Formula	Symmetry	System	Method	Calculated electronic band gap [eV]	experimental value
ZrMoS₄	Pm	-	HSE06+D3(BJ)	0.00	-
Hf₂Nb₂C₃N	Pmmm	-	DFT-HSE06	0.00	-
Zr2Si	I4/mcm	+0.8% biaxial strain in the (001) plane	mBEEF	0.00	unstrained Zr2Si (tetragonal, I4/mcm): band gap = 0 eV (metallic, no gap)
Cu2ZnGeSe2S2	C2	-	DFT-r2SCAN	0.43	Cu2ZnGeSe2S2 (alloy, I-4): band gap = 1.69 eV (film, external quantum efficiency edge)
Hf₃TiCN₃	Pm3̄m	at the lattice parameters of Hf₃ZrCN₃	DFT-PBEsol	0.00	-
chalcopyrite zinc tin arsenide	-	-	PBE0	1.29	band gap = 0.7 eV (polycrystal, thermal gap from Arrhenius slope of high-temperature conductivity)
Ir2C	Pnnm	-	HISS	0.00	-
TaNbC	P31m	-	GAM	0.00	-